{"compound": "rubidium silver lutetium fluoride (Rb2AgLuF6)", "space_group": "Fm-3m", "method": "HSE06", "volume per atom [A^3/atom]": 19.1}
{"compound": "lithium silver chromium oxide (LiAgCrO4)", "space_group": "I-4", "method": "r2SCAN", "calculated direct band gap [eV]": 1.771}
{"compound": "PdCu4", "space_group": "P42/m", "method": "MEAM (force field)", "volume per atom [A^3/atom]": 12.0, "lab value": "volume = 12.44 Å³/atom (diffraction)"}
{"compound": "indium gallium magnesium oxide (InGaMgO4)", "space_group": "R3m", "method": "r2SCAN", "electron effective mass m* [m0]": 0.27}